crystal & symmetry & case & functional & remark & calculated energy band gap [eV] & expt. \\
\hline
Se$_2$SnTa & P-6m2 & - & HSE06 & - & 0.00 & - \\
CGe$_3$Si$_2$ & P3m1 & +0.5% equibiaxial strain in (10-10) & HSE06 & - & 0.00 & - \\
CuNi$_2$Ru & P-6m2 & -0.75% uniaxial strain parallel to [1-100] & LDA & - & 0.00 & - \\
HfS$_2$Se$_4$Zr$_2$ & P3m1 & at a pressure of 1.5 GPa & HSE06+D3(BJ) & - & 0.67 & - \\
CsRbF2 & P4/mmm & - & DD-r2SCANH & - & 10.94 & - \\
Mo$_2$PSn & Pmn2$_1$ & - & r²SCAN & - & 0.00 & - \\
TaNb3Se2 & P4mm & - & HSE12s+SOC & - & 0.00 & - \\
Au$_2$InSbSn$_2$ & P-4m2 & - & HISS & - & 0.00 & - \\
Ni3In & P63/mmc & -2.4% uniaxial strain along [1-100] & HLE17 & - & 0.00 & unstrained Ni3In (P63/mmc): band gap 0 eV (a metal, no gap) \\
GeMnNa$_2$S$_4$ & I-4 & - & HISS & - & 4.07 & - \\
wolframite InNbO$_4$ & - & - & evGW0@r2SCAN & - & 5.09 & - \\
MoAu2Ag & P4/mmm & - & HISS+SOC & - & 0.00 & - \\
Cu$_2$HgSSnTe$_3$ & Cm & at a pressure of 3 GPa & HSEsol & doubtful & 0.57 & - \\
SeSn$_5$Te$_4$ & C2/m & - & r2SCAN+rVV10 & - & 0.00 & - \\
LiIn3As2Te2 & P-4m2 & - & HSE12 & - & 1.40 & - \\
Cr$_2$Sn & I4/mmm & - & HSE06 & - & 0.00 & - \\
Al$_4$N$_3$P & Pm & +3% biaxial strain parallel to (001), zero out-of-plane strain & HISS & - & 2.06 & - \\
Ti2Ta3WC3 & P3m1 & - & HSE12s+SOC & - & 0.00 & - \\
geikielite (MgO$_3$Ti) & R-3 & - & WC & - & 3.60 & band gap 3.7 eV (geikielite) \\
La$_3$O$_7$Ta & C222$_1$ & - & GGA-PBEsol & - & 3.63 & La3O7Ta (orthorhombic weberite, Cmcm): band gap 4.6 eV \\
Zn3CdSn8 & Pm-3m & - & GGA-PBEsol & - & 0.00 & - \\
SeTa$_2$ & P4/nmm & +1% equibiaxial strain in (001) & SCAN+rVV10 & - & 0.00 & unstrained SeTa2 (P4/nmm): band gap 0 eV (a metal, no gap) \\
wurtzite CdSe & P63mc & - & GLLB-SC & - & 1.46 & band gap 1.7 eV (300 K) \\
K2BiOF5 & I4mm & - & PBE0 & - & 4.74 & - \\
As$_2$In$_4$PSb & I-4 & +1% equibiaxial strain in (001) & r2SCAN+D4 & doubtful: the gap is so narrow that the bands may be crossed or inverted & 0.14 & - \\
Sc2C & P-3m1 & - & GGA-PBEsol & - & 0.00 & - \\
Cd$_2$MgSeTe$_2$ & Imm2 & - & GW (G₀W₀@r2SCAN) & - & 2.16 & - \\
BaGe$_2$LaRu$_2$ & P4mm & - & r²SCAN & - & 0.00 & - \\
CaCu$_2$S$_2$Se$_2$Si & Fmm2 & - & B3PW91 & - & 2.83 & - \\
delafossite AlCuO$_2$ & R-3m & - & HSE06 & - & 3.49 & - \\
GaNbPt & F-43m & - & r²SCAN & - & 0.72 & - \\
GeMoSi & P3$_2$12 & -0.75% equibiaxial strain in (0001) & HSE06 & - & 0.51 & - \\